Q: What does SOGGA11 give for Al incorporated on the Ge sublattice (next to 4 Co) in Co3Ge4RuSr2 (space group C222, No. 21) (1 of 12 replaced)?
A: The density of states within about 0.4 eV of the Fermi level is 0.627 states/eV per atom.

Task: estimate the rVV10 result for Sb incorporated on the Te sublattice (site 1 of 3) in MoSTe3W (space group Cm, No. 8) (1 of 12 replaced) (remark: doubtful: it relaxed to a cell whose proportions differ from the given one's by over 8%).
Answer: substitution energy 1.01 eV

Task: estimate the DFT (PBEsol) result for the neutral C interstitial in BiIn3Mg12 (space group P4/mmm, No. 123) (32 atoms per supercell) (remark: doubtful).
Answer: density of states within about 0.4 eV of the Fermi level 0.389 states/eV per atom

Task: estimate the hybrid DFT (HSE06) result for CuRh5Y6(010) (space group Cmmm, No. 65) (film 7.2 angstroms in thickness).
Answer: work function 3.50 eV

Q: What does PBEsol+D3(BJ) give for Bi incorporated on the Ca sublattice in a sheet of CaIMgSb (1 of 8 replaced) (remark: doubtful: the moment doesn't fit the electron count, so bands are partly filled on this k-mesh)?
A: The net spin moment of the cell is 0.555 μB and the largest spin moment on one atom is 0.184 μB.

Task: estimate the hybrid DFT (HSE06) result for Bi3InSe6(100) (space group Cmc21, No. 36) (film 11.5 angstroms in thickness).
Answer: mean distance to the nearest neighbour 2.638 Å, distance between the film's outermost nuclei 10.67 Å and shortest distance between two atoms 2.571 Å

Q: What does r2SCAN+SOC give for CuPt2Zn(100) (space group I4/mmm, No. 139) (film 7.9 angstroms in thickness) (remark: doubtful: it includes the strain energy of another functional's geometry)?
A: The surface energy is 1.90 J/m2.

Q: What does PET-OMat-S (machine-learned potential) give for GeInMg2Sr (space group I4mm, No. 107)?
A: The shear modulus (Hill average) is 26.12 GPa, the Young's modulus (Hill average) is 63.90 GPa, the elastic constant C11 is 67.79 GPa, the elastic constant C12 is 20.92 GPa, the elastic constant C13 is 23.77 GPa and the elastic constant C33 is 74.30 GPa.

Task: estimate the hybrid DFT (HSE06) result for the (110) surface of V3Ir (space group Fm-3m) (10.5 Å film).
Answer: work function 4.85 eV

Q: What does mBEEF give for Te incorporated on the As sublattice (site 3 of 3) in Al5As3BN3 (space group P3m1, No. 156) (1 of 12 replaced)?
A: The density of states within about 0.4 eV of the Fermi level is 0.103 states/eV per atom.

Task: estimate the DFT (r2SCAN) result for Ga incorporated on the Zn sublattice in AuInScZn (space group F-43m, No. 216) (1 of 8 replaced).
Answer: substitution energy 0.23 eV

Task: estimate the evGW0@PBEsol result for MoS3SeW (space group Cm, No. 8).
Answer: calculated band gap 1.28 eV

Task: estimate the WC result for the (100) surface of Cd6S5Te (space group C2) (18.9 Å film).
Answer: ionization potential 5.56 eV

Q: What does hybrid DFT (HSE06) give for Nb2Ru3Ti(11-20) (space group P-3m1, No. 164) (film 8.8 angstroms in thickness) (remark: doubtful: it includes the strain energy of another functional's geometry)?
A: The surface energy is 2.12 J/m2.

Q: What does DFT (PBEsol) give for As incorporated on the Ge sublattice in Ca3Ge2In3Pd (space group P31m, No. 157) (1 of 6 replaced) (remark: doubtful: the k-mesh, or the interpolation on it, may be too coarse)?
A: The density of states within about 0.4 eV of the Fermi level is 0.284 states/eV per atom.

Task: estimate the mTASK result for a neutral Ga vacancy defect (site 2 of 5) in Ga5N4P (space group R3m, No. 160) (30 atoms per supercell).
Answer: density of states within about 0.4 eV of the Fermi level 0.256 states/eV per atom

Q: What does DFT (LDA) give for MgNiP(100) (space group P4/nmm, No. 129) (film 9.4 angstroms in thickness)?
A: The calculated band gap is 0.00 eV.

Q: What does hybrid DFT (HSE06) give for AgGaS2(100) (space group Pmn21, No. 31) (film 5.8 angstroms in thickness)?
A: The electron affinity is 3.74 eV.

Task: estimate the hybrid DFT (HSE06) result for Cd substituting for Ga (next to 3 As and 1 Sb) in GaAl2As2Sb (space group P1) (1 in 4).
Answer: calculated widest gap near the Fermi level 1.018 eV and calculated gap between filled and empty levels 0.000 eV

Q: What does optB88-vdW give for BaLa2S4 (space group I-42d, No. 122)?
A: The calculated widest gap near the Fermi level is 2.089 eV and the calculated gap between filled and empty levels is 2.089 eV.

Q: What does DFT (r2SCAN) give for As substituting for Al (site 1 of 2) in D022 TiAl3 (space group I4/mmm) (1 in 27)?
A: The lattice constant a is 3.811 Å, the lattice constant c is 8.612 Å, the mean distance from the doped site to its 12 nearest neighbours is 2.820 Å and the change in volume per atom is -0.105 %.

Q: What does PET-OMat-S (machine-learned potential) give for Cu4Zn2Sn2SeS3Te4 (space group Cm)?
A: The formation energy is -0.30 eV/atom.

Q: What does DFT (r2SCAN) give for the neutral B interstitial in CoPdRh2Sc4 (space group R-3m, No. 166) (32 atoms per supercell)?
A: The largest shift of a host atom is 0.277 Å.

Task: estimate the DFT (r2SCAN) result for a neutral Ca interstitial in CaLa6Te8 (space group I4/mmm) (30-atom cell, from the pure elements) (remark: doubtful).
Answer: formation energy -1.34 eV

Q: What does DFT (r2SCAN) give for a neutral Hf vacancy defect in HfO4Sn (space group I-4m2, No. 119) (30 atoms per supercell, pure elements as reference)?
A: The formation energy is 19.19 eV.

Task: estimate the DFT (PBEsol) result for a neutral Ta vacancy defect in MoRu5Ta2W2 (space group P2/m, No. 10) (30 atoms per supercell, pure elements as reference).
Answer: formation energy 1.87 eV

Task: estimate the MACE-MPA-0 (machine-learned potential) result for Te2Zr (space group R-3m, No. 166) (remark: doubtful: it includes the strain energy of another functional's geometry).
Answer: formation energy -0.90 eV/atom
Experimentally, Te2Zr (P-3m1) has a formation enthalpy of -294.1 kJ/mol, or -1.016 eV/atom (powder, 298.15 K, fluorine combustion calorimetry).

Q: What does DFT (r2SCAN) give for P incorporated on the N sublattice (site 2 of 2) in Al2C3Hf8N3 (space group P-3m1, No. 164) (1 of 9 replaced)?
A: The lattice constant a is 3.268 Å, the lattice constant c is 24.84 Å, the mean distance from the doped site to its 6 nearest neighbours is 2.415 Å and the change in volume per atom is 1.935 %.

Q: What does r2SCAN+rVV10 give for Cl substituting for Te (site 3 of 4) in WMo2VTe8 (space group Pmm2) (1 in 16)?
A: The density of states within about 0.4 eV of the Fermi level is 0.190 states/eV per atom, the spin polarisation near the Fermi level is -30.03 %, the net spin moment of the cell is 0.999 μB and the largest spin moment on one atom is 1.301 μB.

Task: estimate the DD-PBE0 result for Mn substituting for Nb in fergusonite YNbO4 (space group C2/c) (1 in 4).
Answer: calculated widest gap near the Fermi level 4.006 eV, calculated gap between filled and empty levels 4.006 eV, net spin moment of the cell 2 μB and largest spin moment on one atom 1.674 μB
When undoped YNbO4 (C2/c) is measured, the band gap is 4.1 eV.

Task: estimate the hybrid DFT (HSE06) result for C3Hf4N(110) (space group P4/mmm, No. 123) (film 9.2 angstroms in thickness).
Answer: work function 3.37 eV

Q: What does DFT (r2SCAN) give for a neutral K vacancy in Rb3KH4 (space group Pm-3m) (32-atom cell)?
A: The mean outward shift of the defect site's first shell of neighbours is 0.304 Å and the largest shift of a host atom is 0.304 Å.